Calculated properties

* Au2SrSiSe4 (#23): r2SCAN+rVV10 (remark: without LO-TO splitting) highest phonon wavenumber at q = 0 (without LO–TO splitting) 413 cm^-1
* La2SnO2 (I4/mmm): r2SCAN (remark: has imaginary modes; without LO-TO splitting) highest phonon wavenumber at q = 0 (without LO–TO splitting) 450 cm^-1
* LaTa3O9 (P21/m): r2SCAN (remark: has imaginary modes; without LO-TO splitting) highest phonon wavenumber at q = 0 (without LO–TO splitting) 963 cm^-1
* AlGaSeS (#156): r2SCAN+rVV10 (remark: without LO-TO splitting) highest phonon wavenumber at q = 0 (without LO–TO splitting) 436 cm^-1
* delafossite AgLuO2 (#166): r2SCAN (remark: without LO-TO splitting) highest phonon wavenumber at q = 0 (without LO–TO splitting) 622 cm^-1
* Ba2Pt3O8 (C2/m): r2SCAN (remark: without LO-TO splitting) highest phonon wavenumber at q = 0 (without LO–TO splitting) 644 cm^-1
* Pb4(CO3)Cl6·H2O (P21/m): r2SCAN+rVV10 (remark: without LO-TO splitting) highest phonon wavenumber at q = 0 (without LO–TO splitting) 3586 cm^-1
* AlMn4CuSe8 (#216): r2SCAN (remark: without LO-TO splitting) highest phonon wavenumber at q = 0 (without LO–TO splitting) 319 cm^-1
* MoLa3O7 (#19): r2SCAN+U (remark: without LO-TO splitting) highest phonon wavenumber at q = 0 (without LO–TO splitting) 780 cm^-1
* HoNaRb2F6 (#87): r2SCAN (remark: without LO-TO splitting) highest phonon wavenumber at q = 0 (without LO–TO splitting) 505 cm^-1
* NbLaNaKO5 (#129): r2SCAN (remark: without LO-TO splitting) highest phonon wavenumber at q = 0 (without LO–TO splitting) 814 cm^-1
* SrLaMnSnO6 (P1): r2SCAN+U (remark: without LO-TO splitting) highest phonon wavenumber at q = 0 (without LO–TO splitting) 703 cm^-1
* Al2Rb2Si3O10 (#43): r2SCAN (remark: without LO-TO splitting) highest phonon wavenumber at q = 0 (without LO–TO splitting) 1106 cm^-1
* BiAgCa (#194): r2SCAN+rVV10 (remark: has imaginary modes; without LO-TO splitting) highest phonon wavenumber at q = 0 (without LO–TO splitting) 207 cm^-1
* VHoO4 (#141): r2SCAN (remark: without LO-TO splitting) highest phonon wavenumber at q = 0 (without LO–TO splitting) 921 cm^-1 [experiment: highest zone-centre phonon = 891 cm⁻¹ (Raman)]
* InTe2Se (#11): r2SCAN+rVV10 (remark: without LO-TO splitting) highest phonon wavenumber at q = 0 (without LO–TO splitting) 207 cm^-1
* HfC2N4 (#60): r2SCAN (remark: without LO-TO splitting) highest phonon wavenumber at q = 0 (without LO–TO splitting) 2312 cm^-1
* SrSnP2O8 (#15): r2SCAN (remark: without LO-TO splitting) highest phonon wavenumber at q = 0 (without LO–TO splitting) 1199 cm^-1
* VSbO4 (#109): r2SCAN (remark: without LO-TO splitting) highest phonon wavenumber at q = 0 (without LO–TO splitting) 759 cm^-1
* Co6Ba4F19 (#5): r2SCAN+U (remark: without LO-TO splitting) highest phonon wavenumber at q = 0 (without LO–TO splitting) 458 cm^-1
* ZnBaF5 (#71): r2SCAN (remark: has imaginary modes; without LO-TO splitting) highest phonon wavenumber at q = 0 (without LO–TO splitting) 552 cm^-1
* Al3Fe2Y3O12 garnet: r2SCAN+U (remark: without LO-TO splitting) highest phonon wavenumber at q = 0 (without LO–TO splitting) 836 cm^-1
* Rb4Ca3Cl10 (I4/mmm): r2SCAN+rVV10 (remark: has imaginary modes; without LO-TO splitting) highest phonon wavenumber at q = 0 (without LO–TO splitting) 307 cm^-1
* MgBaO2 (#63): r2SCAN (remark: without LO-TO splitting) highest phonon wavenumber at q = 0 (without LO–TO splitting) 666 cm^-1